* pyrite-type platinum diantimonide: DFT (PBEsol) formation energy -0.50 eV per atom [experimental value: formation enthalpy = -159.6 kJ/mol, or -0.5514 eV/atom (powder, high-temperature direct synthesis calorimetry)]
* BiFeTe3 in Pm-3m: r2SCAN+rVV10 density of states within about 0.2 eV of the Fermi level 0.797 states/eV per atom, spin polarisation near the Fermi level -42.95 %, largest spin moment on one atom 2.786 μB
* ordered W0.5Mo0.5SSe in P3m1, no. 156: GFN1-xTB (tight binding) (remark: doubtful: it relaxed to a cell whose proportions differ from the given one's by over 8%) volume 18.2 Å³ per atom
* TaMoN2 in C2/m, no. 12: DFT (PBE) volume 10.5 Å³ per atom